DFT results

At the DFT-PBEsol level, MgHgZn2Te4 (Cm) shows a directionally averaged hole effective mass (harmonic mean) of 0.119 m_e.

At the DFT-PBE level, MgZn4O5 (R3m) (at 10 GPa) shows a directionally averaged hole effective mass (harmonic mean) of 0.570 m_e.

According to rSCAN, CuAu-ordered InGaSb2 (P-4m2) ((001) plane strained biaxially by +1%) has a strain energy per atom of 1.330 meV per atom and an average in-plane stress (σ_xx + σ_yy)/2 (tensile > 0) of 0.647 GPa.

At the DFT-PBE level, Ba2ZrSi2O8 (P4bm) shows a cell parameter a of 8.842 Å, a unit-cell edge length c of 5.268 Å, a ρ of 4.436 g/cc, a mean distance to the closest neighbouring atom of 1.837 Å, a distance from silicon to the closest atom in its first coordination shell of 1.605 Å and a maximum first-shell Si–neighbour separation r_max of 1.679 Å.

According to EAM (force field), Ni2Pd (P-6m2) has an elastic tensor component C44 of 38.48 GPa, a Hill-averaged Poisson ratio of 0.338, a speed of sound (longitudinal, polycrystalline) of 4.542 km/s, an isotropic aggregate V_S of 2.247 km/s and a θ_D from elastic constants of 323.2 K.

At the PBE+D3(BJ) level, O1-NiO2 (P-3m1) (+0.5% biaxial strain in the (0001) plane) shows a cell volume per atom of 10.1 Å^3/atom.

At the DFT-PBE level, GaY2H9 (P-3m1) shows an electron band mass of 0.86 m_e.

According to DFT-HSE06, MgZnSe2 (P3m1) has a calculated direct gap E_g,dir of 2.651 eV.

According to PET-OMat-S (machine-learned potential), Zr3Ta3Sb4 (Amm2) has a ΔH_f of -0.17 eV/atom.

According to mBJ, YSc2AlN4 (I4/mmm) has a directionally averaged hole effective mass (harmonic mean) of 0.452 m_e.

At the DFT-PBEsol level, β-WSi2 shows a cell volume per atom of 13.4 Å^3/atom. When WSi2 (I4/mmm) is measured, the volume is 13.48 Å³/atom (diffraction).

According to DFT-r2SCAN, TaNb3C2N2 (I4/mmm) has a cell parameter a of 4.439 Å, a unit-cell edge length c of 8.894 Å, a ρ of 9.696 g/cc, a mean distance to the closest neighbouring atom of 2.212 Å, a distance from niobium to the closest atom in its first coordination shell of 2.220 Å and a maximum first-shell Nb–neighbour separation r_max of 2.248 Å.

At the mBJ level, delafossite AgTaN2 (R-3m) ((0001) plane strained biaxially by +1%) shows a directionally averaged hole effective mass (harmonic mean) of 0.441 m_e.

According to PBE+D3(BJ), GaAlS3 (Cc) ((001) plane strained biaxially by +0.75%) has a calculated band-gap energy of 2.25 eV.

According to PET-OMat-S (machine-learned potential), MnFePtNi (Pmm2) has a ΔH_f of -0.15 eV/atom.

According to HSE06@PBE, LuYAl2O6 (P4/mmm) (at 4.5 GPa) has a calculated direct gap E_g,dir of 5.535 eV.